Crystal; Space group; Method; Remark; Logarithmic volume derivative of the magnetic moment; Bulk modulus [GPa]; experiment
Co8Al; I4/mmm; r²SCAN; -; 0.41; 196; -
La2FeCoGe4; Amm2; r²SCAN; -; 0.88; 93.3; -
HfCoNiSi2; I-4m2; r²SCAN; -; 1.72; 187; -
Sc4CoPd; C2/c; r²SCAN; -; 1.14; 67.5; -
Nb2CoZn3; P6_3/mmc; r²SCAN; -; 1.04; 163; -
NiPt; Cm; r²SCAN; -; 0.87; 215; -
GdFe6Ga6; Immm; r²SCAN; -; 0.80; 121; -
Ca2CoPt3Si4; P-4m2; r²SCAN; -; 2.52; 130; -
ScZrFe4; F-43m; r²SCAN; -; 1.02; 133; -
Fe2AlSi; P4/mmm; r²SCAN; -; 1.46; 231; -
SmMn7O12; Im-3; r2SCAN+U; 4f moments left out; 0.30; 201; -
NbFe2; Fd-3m; r²SCAN; -; 1.15; 182; -
Ti2Cr3Fe; R-3m; r²SCAN; -; 6.03; 130; -
CrTi2Te6; P-3m1; r2SCAN+rVV10; -; 0.39; 33.3; -
Ni6AlSb; P4/mmm; r²SCAN; -; 4.56; 195; -
NbFeAs; Pnma; r²SCAN; -; 1.53; 161; -
Sc5O2; C2/c; r²SCAN; -; 0.38; 102; -
Zr2MnCoIr2Al2; P-4m2; r²SCAN; -; 0.72; 168; -
ScV4Ru5; P4/mmm; r²SCAN; -; 5.23; 223; -
Hf3VZn8; R3m; r²SCAN; -; 0.70; 122; -
bcc Fe; Im-3m; r²SCAN; -; 0.54; 175; bulk modulus 166.4 GPa (body-centered cubic, ultrasonic)
FeRuRh2Ir4; P4/mmm; r²SCAN; -; 0.99; 310; -
VCr4Al; P4/mmm; r²SCAN; -; 1.89; 114; -
LaTi2O5; Pmmn; r2SCAN+U; -; 0.24; 52.9; -
Ta4MoS8; P6_3/mmc; r²SCAN; -; 1.61; 96.3; -
CrV4S8; P6_3/mmc; r²SCAN; -; 3.96; 64.8; -
Mn2CoPtN; P4/mmm; r²SCAN; -; 0.82; 161; -
BaMnSe3; C2/c; r2SCAN+rVV10; -; 0.38; 43.3; -
Nb2Co4Zn3; C2/m; r²SCAN; -; 1.30; 164; -
Ca2AlRhO6; P2_1/c; r²SCAN; -; 0.05; 188; -
TiVP2; P-3m1; r²SCAN; -; 1.97; 121; -
Ti6MnIn2; P-62m; r²SCAN; -; 2.93; 98.4; -